Computed values

NiPdV2O8 [P-3m1] by HSE06 hybrid DFT -> optical permittivity ε_opt 5.59, RI 2.36, optical anisotropy Δn 0.253, below-bandgap Fresnel reflectance 0.164, clamped-ion polarisability 21.4 Å³ per formula unit
monoclinic Pb2ZrTiO6 [Cm] by HSE06 hybrid DFT -> optical permittivity ε_opt 5.40, RI 2.32, optical anisotropy Δn 0.119, below-bandgap Fresnel reflectance 0.159, clamped-ion polarisability 19.6 Å³ per formula unit [experiment: PbZr0.5Ti0.5O3 (alloy, P4mm): refractive index 2.54 (film, ellipsometry at 633 nm); PbZr0.5Ti0.5O3 (perovskite, P4mm): electronic permittivity 5.64 (film, spectroscopic ellipsometry)]
rhombohedral BSeF [R3m] by HSE06 hybrid DFT -> optical permittivity ε_opt 4.34, RI 2.08, optical anisotropy Δn 0.695, below-bandgap Fresnel reflectance 0.123, clamped-ion polarisability 5.98 Å³ per formula unit
alpha-Ge3N4 by r2SCAN meta-GGA -> optical permittivity ε_opt 4.78, ε0 − ε∞ 4.38, RI 2.19, optical anisotropy Δn 0.011, below-bandgap Fresnel reflectance 0.139, clamped-ion polarisability 11.6 Å³ per formula unit [experiment: Ge3N4 (Fd-3m): refractive index 2.4 (Brillouin scattering combined with laser ultrasonics)]
hexagonal La3AuGeS7 [P63] by r2SCAN meta-GGA -> optical permittivity ε_opt 6.98, ε0 − ε∞ 8.59, RI 2.64, optical anisotropy Δn 0.019, below-bandgap Fresnel reflectance 0.203, clamped-ion polarisability 44.6 Å³ per formula unit
monoclinic SrAg2F6 [P21/m] by HSE06 hybrid DFT -> optical permittivity ε_opt 2.87, RI 1.70, optical anisotropy Δn 0.331, below-bandgap Fresnel reflectance 0.067, clamped-ion polarisability 12.2 Å³ per formula unit
orthorhombic CrUO4 [Pbcn] by r2SCAN+U and HSE06 -> optical permittivity ε_opt 5.13, ε0 − ε∞ 10.7, RI 2.26, optical anisotropy Δn 0.093, below-bandgap Fresnel reflectance 0.150, clamped-ion polarisability 10.2 Å³ per formula unit
Tb2TiO5 [Pnma] by HSE06 hybrid DFT -> optical permittivity ε_opt 3.88, RI 1.97, optical anisotropy Δn 0.020, below-bandgap Fresnel reflectance 0.107, clamped-ion polarisability 12.7 Å³ per formula unit
monoclinic VSF3 [P21/c] by r2SCAN+U and HSE06 -> optical permittivity ε_opt 3.31, ε0 − ε∞ 3.46, RI 1.82, optical anisotropy Δn 0.220, below-bandgap Fresnel reflectance 0.084, clamped-ion polarisability 7.67 Å³ per formula unit
pseudowollastonite-type SrGeO3 [C2/c] by HSE06 hybrid DFT -> optical permittivity ε_opt 2.78, RI 1.67, optical anisotropy Δn 0.070, below-bandgap Fresnel reflectance 0.062, clamped-ion polarisability 7.09 Å³ per formula unit
Sc2GeTe4 [C2/m] by r2SCAN and r2SCAN+rVV10 -> optical permittivity ε_opt 15.2, ε0 − ε∞ 32.7, RI 3.89, optical anisotropy Δn 0.338, below-bandgap Fresnel reflectance 0.350, clamped-ion polarisability 40.6 Å³ per formula unit
Sr2RuH6 [Fm-3m] by r2SCAN meta-GGA -> optical permittivity ε_opt 4.00, ε0 − ε∞ 5.83, RI 2.00, optical anisotropy Δn 0.000, below-bandgap Fresnel reflectance 0.111, clamped-ion polarisability 13.1 Å³ per formula unit